Calculated properties

Crystal	Symmetry	System	Theory	Result	measured
scheelite-type strontium molybdate	I4$_1$/a, no. 88	-	a fit to the RPA's screening (on r2SCAN's bands)	screening parameter μ 1.40 Å⁻¹	-
spinel zinc ferrite	Fd$\bar{3}$m, no. 227	-	r2SCAN	volume 11 Å³/atom	volume = 10.74 Å³/atom (diffraction)
orthorhombic Er$_4$BTe$_3$	Cmmm, no. 65	-	r2SCAN+rVV10	calculated density 8.54 g/cm³; energy relative to competing phases 45 meV atom⁻¹; electronic density of states at the Fermi level N(E$_F$) 0.27 per eV per atom	-
monoclinic CsSnSbTe$_3$	P2$_1$/m, no. 11	-	r2SCAN+rVV10	incompressibility 20 GPa	-
orthorhombic AgZnGaTe$_3$(100)	C222$_1$, no. 20	-	r2SCAN	surface energy σ 0.3 J/m^2	-
δ-titanium nitride	-	spin polarization neglected	r2SCAN	calculated band gap 0.0 eV	TiN (rock-salt (B1), Fm-3m): band gap = 0 eV (a metal, no gap)
cubic Cu$_3$AsS$_4$(110)	P$\bar{4}$3m, no. 215	-	RPBE	O adsorption energy (RPBE) 1.82 eV; ΔE_OOH* (RPBE) 4.07 eV; ΔE_O* − ΔE_OOH* from RPBE -2.25 eV	-
monoclinic ordered Hg$_{0.5}$Cd$_{0.5}$O	C2/m, no. 12	-	r2SCAN+rVV10	net spin moment 0.0 Bohr magnetons per atom	-
orthorhombic Hf$_3$P$_2$	Pnma, no. 62	-	r2SCAN	G 86 GPa; Young's modulus E 219 GPa	-
monoclinic YPd$_2$In$_2$(013)	P2$_1$/m, no. 11	-	r2SCAN	surface energy σ 1.1 J/m^2	-
cubic Mg$_{32}$C$_{15}$Sb	Im$\bar{3}$m, no. 229	-	HSE06	formation energy 0.3 eV atom⁻¹	-
monoclinic TiSi$_2$O$_6$	C2/c, no. 15	-	the study of doping limits (r2SCAN, against HSE06's band edges)	p-type Fermi-level pinning energy above the valence-band maximum 1.35 eV; n-type Fermi-level pinning position below the conduction band edge -1.03 eV	-